Simulation summary

Cu2CdSiTe3S [Cm] was studied in HSE06 hybrid DFT, where its highest zone-center phonon frequency of the computed cell equals 454.1 1/cm and its mixing energy relative to Cu2CdSiS4 and Cu2CdSiTe4 in the I-42m structure equals 26.69 meV/atom.
InS (indium(II) sulfide) [R3m, No. 160] was studied in vdW-DF2, where its average volume per atom equals 29.7 Å^3/atom. Experimentally, InS (Pnnm) has a volume of 23.29 Å³/atom (diffraction).